formula; space group; case; experimental value; theory; remark; result
W3C2; R-3c; -; -; r2SCAN; -; mean atomic volume 11.7 A^3/atom
PtNb7; P4/mmm; -; -; optB88-vdW; doubtful: the average over energy may be far from the value at the Fermi level itself, and can even change the other way; electronic density of states near the Fermi level (within about 0.2 eV) 0.794 states/eV per atom
Ba2NF; R-3m; under an applied pressure of 6 GPa; -; r2SCAN; doubtful; static k value 67.5
PtTa3; Pm-3n; -; -; EAM (force field); -; bulk modulus B 177 GPa
scandium orthovanadate; Cmcm; -; ScVO4 (I41/amd): volume = 11.79 Å³/atom (296 K, diffraction); SevenNet-0+D3(BJ) (machine-learned potential); -; mean atomic volume 13.1 A^3/atom
IrYP2; I-4m2; -; -; r2SCAN; -; mean atomic volume 18.1 A^3/atom
GaFe2; I4/mcm; -; -; PBEsol+DMFT; -; theoretical bandgap energy 0.00 eV
AgPdLa2Ge2; P-6m2; -; -; PBEsol; -; theoretical bandgap energy 0.00 eV